DFT results

Formula & Symmetry & System & Theory & Remark & Result & measured \\
\hline
Ni$_{2}$InCrO$_{5}$ & Cmcm & - & r2SCAN & - & largest spin moment on one atom 3.070 μB & - \\
KCoO$_{2}$ & I$\bar{4}$ & -0.75% biaxial strain in the (001) plane & PBEsol+U & - & largest spin moment on one atom 2.799 μB & - \\
Cu$_{2}$MnF$_{4}$ & P4$_{1}$22 & - & PBE+U & - & largest spin moment on one atom 4.660 μB & - \\
R-phase BiFeO$_{3}$ & - & at 20 GPa & PBEsol+U & - & largest spin moment on one atom 3.964 μB & BiFeO3 (R3c) at ambient pressure: ordered moment = 3.8 μB (for Fe, approximate) \\
Sr$_{2}$GeMnO$_{6}$ & P$\bar{3}$m1 & on the lattice of Sr2PbMnO6 & PBE & - & largest spin moment on one atom 2.960 μB & - \\
spinel CdCr$_{2}$S$_{4}$ & - & +1% biaxial strain in the (001) plane & PBE & - & largest spin moment on one atom 2.725 μB; energy relative to the unstrained cell 1.170 meV/atom; mean in-plane stress, positive in tension 0.955 GPa & unstrained CdCr2S4 (normal cubic spinel, Fd-3m): ordered moment = 3 μB (single crystal, for Cr, 2 K, SQUID magnetometry) \\
CdMnO$_{2}$ & R$\bar{3}$m & +1.5% biaxial strain in the (0001) plane & revPBE & not the ground state & largest spin moment on one atom 4.384 μB & - \\
Li$_{2}$MnNb$_{3}$O$_{8}$ & R3m & - & r2SCAN & - & largest spin moment on one atom 4.194 μB & - \\
GdScO3 & Pnma & - & SCAN & - & largest spin moment on one atom 6.837 μB & - \\
Rb$_{4}$EuMg$_{3}$F$_{12}$ & R$\bar{3}$m & - & PBE+U & - & largest spin moment on one atom 6.740 μB & - \\
Be$_{8}$Mn$_{4}$Pd & I4/mmm & - & PBE & - & largest spin moment on one atom 0.000 μB & - \\
Gd$_{4}$FeGa$_{6}$Ge$_{6}$ & Im$\bar{3}$m & - & PBE+U & - & largest spin moment on one atom 6.910 μB & - \\
CsKNi$_{2}$F$_{6}$ & P4/mmm & - & r2SCAN & - & largest spin moment on one atom 1.740 μB & - \\
FePtGe$_{2}$ & P2$_{1}$ & - & PBE & - & largest spin moment on one atom 1.722 μB & - \\
Sr2NiMoO6 & I4/m & +3% uniaxial strain along [100] & LDA+U & - & largest spin moment on one atom 1.775 μB & Sr2NiMoO6 (I4/m): ordered moment = 1.88 μB (for Ni, at 20 K, by neutron diffraction, on a powder) \\
RbKFe$_{2}$F$_{8}$ & Pmmn & - & r2SCAN & - & largest spin moment on one atom 4.250 μB & - \\